First-principles data

Within r2SCAN+U, FeZnCa2Si4O12 (space group C2, #5) is found to have a G-modulus of 48 GPa and an elastic modulus of 128 GPa. Ta5Hf4C6 (space group Cm, #8) was studied in DFT (r2SCAN), where its E_f equals -0.86 eV atom⁻¹. Re2Mo10ThPbSe4S12 (space group P-1, #2) was studied in hybrid DFT (HSE06), where its calculated band gap Eg equals 1.43 eV. Within DFT (r2SCAN), a La6Sr21O26(3 1 1) slab (space group Fm-3m, #225) (remark: perhaps lowered by a distortion) is found to have a surface formation energy of 0.83 J m-2. Within DFT (r2SCAN), Y3As2Se (space group Immm, #71) is found to have a majority-minus-minority spin polarisation of the current of 0.00 %, a minimum plasma frequency over all directions of 3.79 eV, a free-carrier plasma frequency along the direction where it is highest of 4.41 eV, a ρ × λ of 23.3 10⁻¹⁶ Ω m², a ρλ along the best axis of 21.2 10⁻¹⁶ Ω m² and a resistivity–mean free path product along the least favorable axis of 27.0 10⁻¹⁶ Ω m². BeCu2O4 (space group I4_1/amd, #141) was studied in r2SCAN+U, where its B0 equals 122 GPa. Within DFT (r2SCAN), 9R-barium metasilicate is found to have a LTC in the direction of easiest heat flow at room temperature from the phonon Boltzmann equation at the r2SCAN level of 5.87 W/(m K). Ni2Al2O7 (space group C2/m) was studied in DFT (r2SCAN), where its G-modulus equals 56 GPa and its elastic modulus equals 140 GPa. Within MPB, on r2SCAN with the gap of HSE06, TiYLuBaO6 (space group Pc, #7) is found to have a minimum wavelength for anomalous GVD in a waveguide of 609 nm. calcium pyrotantalate (Ca2Ta2O7) (space group Imma, #74) was studied in hybrid DFT (HSE06), where its atomic volume equals 13.0 Å^3/atom. As measured, Ca2Ta2O7 (Fd-3m) has a volume of 12.67 Å³/atom (diffraction). Within hybrid DFT (HSE06), Co4Sn6Te3S3 (space group R-3) is found to have a calculated band gap Eg of 0.88 eV. Within an independent-particle absorption spectrum (r2SCAN, shifted to G0W0's gap), Ta2O3Cl3 (space group P4/mmm) (gap: G0W0, wavelength: 444, thickness: 500) is found to have a calculated optical absorption edge minus bandgap of 0.10 eV, an index of refraction n for 444 nm light of 1.78 and a birefringence at 444 nm of 0.111. Within r2SCAN+rVV10, Os3Ti3SiP2 (space group P-62m, #189) is found to have an E_f of -0.94 eV atom⁻¹. LaYCS (space group R3m) was studied in hybrid DFT (HSE06), where its decomposition energy (negative if stable) equals 55 meV atom⁻¹. Within DFT (r2SCAN), Mo9Si7 (space group I-42m, #121) is found to have a theoretical density of 7.85 g/cm3, a decomposition energy (negative if stable) of 66 meV atom⁻¹, a cohesive energy per atom of 5.56 eV atom⁻¹ and a N(EF) of 0.57 per eV per atom. Within DFT (r2SCAN), the (01-12) surface of trimagnesium dinitride (Mg3N2) (space group R-3c, #167) is found to have an ionization energy of 4.38 eV. MgTeBr (space group P2/m, #10) was studied in r2SCAN+rVV10, where its E_f equals -1.12 eV atom⁻¹. Ga2Ba3Ge4 (space group P-62m, #189) was studied in DFT (r2SCAN), where its logarithmic average phonon frequency ω_log in r2SCAN equals 11.4 meV, its clean-limit London penetration depth (r2SCAN) equals 83 nm, its intrinsic coherence length ξ0 from r²SCAN equals 584 nm and its λ⟨ω²⟩ (r2SCAN) equals 86 meV². Within hybrid DFT (HSE06), Zr2NaN3 (space group P-3m1, #164) is found to have an atomic volume of 12.8 Å^3/atom. Within r2SCAN+U, NiBa4O5 (space group P4/nmm, #129) is found to have a lowest optical phonon frequency of 31 1/cm. Within DFT (r2SCAN), TiHgCu2Te4 (space group P-42m, #111) is found to have a theoretical density of 6.30 g/cm3, a decomposition energy (negative if stable) of -13 meV atom⁻¹ and a cohesive energy per atom of 3.18 eV atom⁻¹. Be2MgCl6 (space group I-42d, #122) was studied in hybrid DFT (HSE06), where its atomic volume equals 24.9 Å^3/atom. Within DFT (r2SCAN), TaSi2N4 (space group R3m, #160) is found to have a G-modulus of 69 GPa and an elastic modulus of 169 GPa. The (110) surface of Zn3TeS2 (space group Cmc21) was studied in r2SCAN+rVV10, where its surface formation energy equals 0.49 J m-2.